Computed values

- ScYN2 [P4/mmm], in the ScInN2 lattice: PBEsol Hill shear modulus 166.1 GPa, aggregate Young's modulus Y (VRH) 407.6 GPa, elastic modulus C11 474.5 GPa, elastic modulus C12 183.4 GPa, elastic modulus C13 110.3 GPa, elastic modulus C33 486.9 GPa
- Ni4SeTe3 [P-3m1], P-3m1 order with 50% unlike pairs: MACE-MPA-0 (machine-learned potential) Hill shear modulus 26.25 GPa, aggregate Young's modulus Y (VRH) 72.37 GPa, frequency of the highest optical mode at Γ in the computed cell 202.7 cm⁻¹, total energy with respect to the P-6m2-ordered phase -0.425 meV atom⁻¹
- In2AlP3 [I-4m2], in the In2AlAs3 lattice: MACE-MPA-0 (machine-learned potential) Hill shear modulus 31.08 GPa, aggregate Young's modulus Y (VRH) 76.10 GPa, elastic modulus C11 94.24 GPa, elastic modulus C12 12.33 GPa, elastic modulus C13 31.73 GPa, elastic modulus C33 73.88 GPa
- wurtzite CdTe: SevenNet-0+D3(BJ) (machine-learned potential) Hill shear modulus 8.24 GPa, aggregate Young's modulus Y (VRH) 23.12 GPa, elastic modulus C11 49.99 GPa, elastic modulus C12 36.15 GPa, elastic modulus C13 31.28 GPa, elastic modulus C33 62.39 GPa [experiment: CdTe (F-43m): shear modulus = 14 GPa (polycrystal, 298 K), Young's modulus = 38.4 GPa]
- sphalerite ZnSe: LDA Hill shear modulus 31.22 GPa, aggregate Young's modulus Y (VRH) 81.81 GPa, elastic modulus C11 97.47 GPa, elastic modulus C12 58.90 GPa, elastic modulus C44 43.13 GPa [experiment: shear modulus = 29.1 GPa, Young's modulus = 75.4 GPa (polycrystal, ultrasonic pulse-echo overlap), C11 = 89.5 GPa (zinc blende), C12 = 48.81 GPa (cubic, single crystal, 298 K, constant E), C44 = 39.2 GPa (zinc blende)]
- VW2N3 [P-6m2]: SevenNet-0 (machine-learned potential) Hill shear modulus 91.63 GPa, aggregate Young's modulus Y (VRH) 251.2 GPa, elastic modulus C11 444.4 GPa, elastic modulus C12 264.0 GPa, elastic modulus C13 198.3 GPa, elastic modulus C33 755.6 GPa
- ordered AlP0.5As0.5 [P-4m2]: LDA Hill shear modulus 46.02 GPa, aggregate Young's modulus Y (VRH) 116.2 GPa, elastic modulus C11 151.9 GPa, elastic modulus C12 32.11 GPa, elastic modulus C13 60.36 GPa
- Zn2TiSiO6 [P4/mmm]: rigid-ion Morse (force field) Hill shear modulus 102.3 GPa, aggregate Young's modulus Y (VRH) 260.0 GPa, elastic modulus C11 353.3 GPa, elastic modulus C12 81.30 GPa, elastic modulus C13 136.9 GPa, elastic modulus C33 280.2 GPa
- Ti2TaWN4 [P3m1]: MACE-MPA-0 (machine-learned potential) Hill shear modulus 135.2 GPa, aggregate Young's modulus Y (VRH) 357.1 GPa, elastic modulus C11 584.4 GPa, elastic modulus C12 221.7 GPa, elastic modulus C13 181.7 GPa, elastic modulus C33 657.3 GPa
- ordered Hf0.5Zr0.5MoO4 [Pmmm]: PET-OMat-S (machine-learned potential) Hill shear modulus 133.9 GPa, aggregate Young's modulus Y (VRH) 341.0 GPa
- Ni6InAs [P4/mmm]: MACE-MPA-0 (machine-learned potential) Hill shear modulus 68.23 GPa, aggregate Young's modulus Y (VRH) 181.1 GPa, elastic modulus C11 232.1 GPa, elastic modulus C12 141.1 GPa, elastic modulus C13 144.4 GPa, elastic modulus C33 244.9 GPa
- ordered ScIn0.5Al0.5O3 [R3]: PBE Hill shear modulus 84.26 GPa, aggregate Young's modulus Y (VRH) 217.6 GPa, elastic modulus C11 317.9 GPa, elastic modulus C12 141.8 GPa, elastic modulus C13 103.4 GPa
- LaAgPb5 [P4/mmm]: PET-OMAD-S (machine-learned potential) Hill shear modulus 6.74 GPa, aggregate Young's modulus Y (VRH) 19.26 GPa, elastic modulus C11 50.42 GPa, elastic modulus C12 42.40 GPa, elastic modulus C13 41.80 GPa, elastic modulus C33 57.39 GPa
- Sn2PbSi [R3m]: PET-OMAD-S (machine-learned potential) Hill shear modulus 16.58 GPa, aggregate Young's modulus Y (VRH) 44.00 GPa, elastic modulus C11 66.05 GPa, elastic modulus C12 29.85 GPa, elastic modulus C13 28.42 GPa, elastic modulus C33 75.88 GPa
- Zr2Sn3O10 [Cmmm]: rigid-ion Morse (force field) Hill shear modulus 116.0 GPa, aggregate Young's modulus Y (VRH) 298.0 GPa
- ordered NaTa0.5Nb0.5O3 [R3]: PBE Hill shear modulus 57.86 GPa, aggregate Young's modulus Y (VRH) 148.3 GPa, elastic modulus C11 211.6 GPa, elastic modulus C12 68.48 GPa, elastic modulus C13 65.71 GPa
- ordered YSc0.5In0.5N2 [I-4m2]: PET-MAD-S 1.6 (machine-learned potential) Hill shear modulus 112.5 GPa, aggregate Young's modulus Y (VRH) 277.9 GPa, elastic modulus C11 316.6 GPa, elastic modulus C12 89.78 GPa, elastic modulus C13 109.2 GPa, elastic modulus C33 321.8 GPa
- BaSnS2 [R-3m]: PBEsol Hill shear modulus 26.14 GPa, aggregate Young's modulus Y (VRH) 67.33 GPa, elastic modulus C11 83.33 GPa, elastic modulus C12 29.15 GPa, elastic modulus C13 43.47 GPa
- ordered Sc0.75In0.25N [Cmmm]: PBEsol Hill shear modulus 136.6 GPa, aggregate Young's modulus Y (VRH) 335.2 GPa, polycrystalline Poisson's ratio ν (Hill average) 0.227, longitudinal wave speed cL in a polycrystal 8.388 km/s, polycrystalline shear wave velocity 4.986 km/s
- Ca2SnPCl3 [P4/mmm]: PET-OMat-S (machine-learned potential) Hill shear modulus 18.34 GPa, aggregate Young's modulus Y (VRH) 47.91 GPa, elastic modulus C11 81.75 GPa, elastic modulus C12 12.96 GPa, elastic modulus C13 23.24 GPa, elastic modulus C33 91.19 GPa
- ordered In0.5Ga0.5Sb [P3m1]: PET-OMat-S (machine-learned potential) Hill shear modulus 20.87 GPa, aggregate Young's modulus Y (VRH) 53.10 GPa, elastic modulus C11 68.27 GPa, elastic modulus C12 27.69 GPa, elastic modulus C13 19.12 GPa, elastic modulus C33 80.81 GPa
- ordered MgSe0.5Te0.5 [R3m]: r2SCAN Hill shear modulus 15.50 GPa, aggregate Young's modulus Y (VRH) 41.45 GPa, elastic modulus C11 67.44 GPa, elastic modulus C12 31.25 GPa, elastic modulus C13 27.50 GPa
- CaMgNb2P4 [P4/mmm]: MACE-MPA-0 (machine-learned potential) Hill shear modulus 52.88 GPa, aggregate Young's modulus Y (VRH) 132.8 GPa, elastic modulus C11 204.4 GPa, elastic modulus C12 28.40 GPa, elastic modulus C13 25.46 GPa, elastic modulus C33 248.7 GPa
- RuNi3Si4 [R3]: PET-OMat-S (machine-learned potential) Hill shear modulus 72.37 GPa, aggregate Young's modulus Y (VRH) 193.7 GPa, elastic modulus C11 282.0 GPa, elastic modulus C12 155.4 GPa, elastic modulus C13 149.2 GPa, elastic modulus C33 324.0 GPa
- Heusler LiAg2Sn [Fm-3m]: MACE-MPA-0 (machine-learned potential) Hill shear modulus 14.50 GPa, aggregate Young's modulus Y (VRH) 40.19 GPa, elastic modulus C11 61.46 GPa, elastic modulus C12 57.06 GPa, elastic modulus C44 38.44 GPa, polycrystalline Poisson's ratio ν (Hill average) 0.386
- Hg2MgTe3 [P3m1]: PBEsol (remark: doubtful: the k-mesh, or the interpolation on it, may be too coarse) Hill shear modulus 11.09 GPa, aggregate Young's modulus Y (VRH) 30.43 GPa, elastic modulus C11 58.71 GPa, elastic modulus C12 35.97 GPa, elastic modulus C13 26.55 GPa, elastic modulus C33 62.09 GPa
- Cu2Cd2N [P4/mmm]: PET-OMat-S (machine-learned potential) Hill shear modulus 16.31 GPa, aggregate Young's modulus Y (VRH) 45.29 GPa, elastic modulus C11 163.8 GPa, elastic modulus C12 114.2 GPa, elastic modulus C13 48.11 GPa, elastic modulus C33 46.87 GPa
- cubic perovskite CaSnO3 [Pm-3m]: PBE Hill shear modulus 83.31 GPa, aggregate Young's modulus Y (VRH) 210.9 GPa, elastic modulus C11 294.9 GPa, elastic modulus C12 77.27 GPa, elastic modulus C44 69.61 GPa [experiment: CaSnO3 (Pnma): shear modulus = 89.3 GPa (powder, ultrasonic interferometry)]
- orthorhombic InS: PBEsol Hill shear modulus 20.92 GPa, aggregate Young's modulus Y (VRH) 51.93 GPa, polycrystalline Poisson's ratio ν (Hill average) 0.241, longitudinal wave speed cL in a polycrystal 3.406 km/s, polycrystalline shear wave velocity 1.989 km/s, Debye temperature from elastic constants 230.7 K
- TaW2Mo [C2/c]: PET-OMat-S (machine-learned potential) Hill shear modulus 101.4 GPa, aggregate Young's modulus Y (VRH) 269.1 GPa, frequency of the highest optical mode at Γ in the computed cell 239.8 cm⁻¹, energy difference ΔE with respect to the C2/m arrangement having 44% dissimilar-atom pairs 0.114 meV atom⁻¹, polycrystalline Poisson's ratio ν (Hill average) 0.327, longitudinal wave speed cL in a polycrystal 4.931 km/s
- Ca4P2O [I4/mmm]: LDA Hill shear modulus 49.04 GPa, aggregate Young's modulus Y (VRH) 119.2 GPa, elastic modulus C11 157.0 GPa, elastic modulus C12 22.28 GPa, elastic modulus C13 32.89 GPa
- wurtzite CdS [P63mc]: MACE-MPA-0+D3(BJ) (machine-learned potential) Hill shear modulus 11.34 GPa, aggregate Young's modulus Y (VRH) 31.85 GPa, elastic modulus C11 71.04 GPa, elastic modulus C12 53.88 GPa, elastic modulus C13 40.72 GPa, elastic modulus C33 88.53 GPa [experiment: shear modulus = 15 GPa, Young's modulus = 42 GPa (hexagonal, 293 K, polycrystal average from single-crystal data), C11 = 86.5 GPa, C12 = 53.3 GPa (wurtzite), C13 = 48 GPa (wurtzite, single crystal, isothermal, static bending and torsion), C33 = 93.8 GPa (hexagonal, class 6mm)]